Simulation summary

Compound  Symmetry  System  expt.  Theory  Remark  Result
calcium indium oxide Ca7In3O2  Cmmm  -  -  SCAN+rVV10  -  density of states within about 0.4 eV of the Fermi level 0.308 states/eV per atom
delafossite CuAlO2  R-3m  -  volume = 10.04 Å³/atom (diffraction)  GGA-PBEsol  -  volume 10.0 Å³/atom
Mn-Au compound MnAu  P4/mmm  fixed MnPd cell  -  r²SCAN+rVV10  -  net magnetic moment 0.00 μB/atom
In4Al2P5As  P3m1  -  -  HSE06  -  calculated smallest direct gap 1.555 eV
high-temperature BaSiO3  -  -  -  r²SCAN+D4  -  calculated smallest direct gap 5.476 eV
rubidium barium iridium oxide Rb2BaIrO4  I-4m2  fixed K2BaIrO4 cell  -  optPBE-vdW  -  net magnetic moment 0.00 μB/atom
SnZrS2Se2  Cm  -  -  r²SCAN  -  shortest distance from Sn to its first shell of neighbours 2.608 Å; longest distance from Sn to its first shell of neighbours 2.720 Å
Sr-In compound SrIn3  Pm-3m  -  -  PET-MAD-S 1.6 (machine-learned potential)  without LO-TO splitting  highest zone-center phonon frequency 143 cm-1
LaH2Br  R-3m  -  -  rev-vdW-DF2  -  mean electron effective mass 2.90 m_e
As2SSe2  C2/m  at 0.5 GPa  As2SSe2 (amorphous) at ambient pressure: optical gap = 1.62 eV (298 K, glass; edge at 15% transmission, 0.178 cm thick (absorption about 8 cm-1), optical transmission)  CAM-B3LYP  -  calculated band gap 3.64 eV
Co-Au-Sn compound Co3Au3Sn2  Pm  -  -  r²SCAN  -  net magnetic moment 0.00 μB/atom
Nb-Ir-Ga-Bi compound Nb2Ir2GaBi  I-42d  fixed Nb2Co2GaBi cell  -  GGA-PBEsol  -  elastic constant C13 284.0 GPa; elastic constant C33 427.8 GPa; elastic constant C44 87.90 GPa; Poisson's ratio (Hill average) 0.386; longitudinal speed of sound in a polycrystal 5.584 km/s; transverse speed of sound in a polycrystal 2.404 km/s
hafnium tin selenide HfSn4Se10  P-3m1  -  -  HSE06+D3  -  lattice constant a 3.797 Å; lattice constant c 31.74 Å; density 6.046 g/cm³; mean distance to the nearest neighbour 2.690 Å; shortest distance from Hf to its first shell of neighbours 2.674 Å; longest distance from Hf to its first shell of neighbours 2.674 Å
Gd6As2P3Te  C2/m  -  -  r²SCAN  -  volume 25.3 Å³/atom
MoV2Se2Te4  P3m1  -  -  PET-OMat-S (machine-learned potential)  doubtful: it includes the strain energy of another functional's geometry  formation energy -0.40 eV/atom
Lu-Al compound LuAl2  P6/mmm  -  -  HSE06  -  density of states within about 0.2 eV of the Fermi level 0.302 states/eV per atom; mean Fermi velocity 7.830 10⁵ m/s
lanthanum bismuth molybdenum nitride LaBi3Mo4N12  C2  -  -  B3PW91  -  calculated smallest direct gap 2.295 eV
TaNi3AlGa  Pmm2  -  -  MACE-MPA-0 (machine-learned potential)  -  volume 12.9 Å³/atom
Mn-Fe-Al compound MnFe4Al3  P4/mmm  -  -  GGA-PBEsol  -  lattice constant a 2.804 Å; lattice constant c 11.38 Å; density 6.666 g/cm³; mean distance to the nearest neighbour 2.420 Å; shortest distance from Fe to its first shell of neighbours 2.387 Å; longest distance from Fe to its first shell of neighbours 2.930 Å
AlCuPtY3Mg3  P-6  -  -  r²SCAN  doubtful  density of states within about 0.2 eV of the Fermi level 0.766 states/eV per atom
Fe2Co4AlSi  P4/nmm  on the lattice of Fe2Co4AlGa  -  GGA-PBEsol  -  density of states within about 0.4 eV of the Fermi level 0.826 states/eV per atom; spin polarisation near the Fermi level -52.94 %; largest spin moment on one atom 2.765 μB
Ti-Nb-Mn compound Ti3NbMn4  Pmmm  -  -  r²SCAN  -  longest distance from Mn to its first shell of neighbours 2.621 Å
C2P4O4Se3  C2/c  -  -  HSE06+D3  -  calculated smallest direct gap 1.463 eV
HfAu4Zn  F-43m  on the lattice of HfCu4Zn  -  GGA-PBEsol  -  density of states within about 0.2 eV of the Fermi level 0.209 states/eV per atom; shear modulus (Hill average) 151.4 GPa; Young's modulus (Hill average) 420.9 GPa; elastic constant C11 752.6 GPa; elastic constant C12 580.2 GPa; elastic constant C44 220.7 GPa